- Cl4O3 (P1): r2SCAN+D4 E_f 0.06 eV per atom
- Ca6Fe17O32 (Cm): r2SCAN+U E_f -1.98 eV per atom
- Hf5MoSi4 (P4/m, #83): r²SCAN E_f -0.82 eV per atom
- WRuB (Pnma, #62), ISPIN = 1: r²SCAN E_f -0.22 eV per atom
- CsCrBr2Cl (Cc, #9): r2SCAN+U E_f -1.55 eV per atom
- ReGa2Ge (P42nm, #102), ISPIN = 1: GGA-PBE E_f -0.08 eV per atom
- TiRu3Sn2 (P-3m1): r²SCAN E_f -0.44 eV per atom
- TeOF2 (Pca21): r2SCAN+D4 E_f -1.78 eV per atom
- YPd2Si (Pnma, #62): GGA-PBE E_f -0.99 eV per atom
- Li4NCl (R-3m, #166): r2SCAN+rVV10 E_f -1.03 eV per atom
- Be2GaAlO5 (C2, #5): r²SCAN E_f -2.67 eV per atom
- I2O5 (P-1): r2SCAN+D3 E_f -0.22 eV per atom [expt.: I2O5 (P21/c): formation enthalpy = -0.2341 eV/atom]
- Y5C8Cl2 (C2/m): GGA-PBE E_f -0.64 eV per atom
- LiCuMn3O12 (P1, #1): GGA-PBE E_f -1.20 eV per atom
- WBe2 (P6/mmm, #191): GGA-PBE E_f -0.12 eV per atom
- PaNiP (P63/mmc, #194): GGA-PBEsol E_f -1.15 eV per atom